{"compound": "N8Si5Ti", "space_group": "I-4, No. 82", "method": "GLLB-SC", "remark": "doubtful", "me* [m₀]": 3.50}
{"compound": "Ti3Al5", "space_group": "Pmmm", "system": "+2% uniaxial strain along [100], other dimensions held", "method": "PBE", "density of states N(E) averaged over approximately EF ± 0.2 eV [states/eV per atom]": 0.603}
{"compound": "NbRh", "space_group": "Pmma, No. 51", "method": "PET-MAD-S 1.6 (machine-learned potential)", "volume per atom [Å³/atom]": 15.8, "measured": "volume 15.25 Å³/atom (diffraction)"}
{"compound": "Ge2Sc2Te5", "space_group": "P-3m1, No. 164", "method": "HSE06", "theoretical energy gap [eV]": 1.02}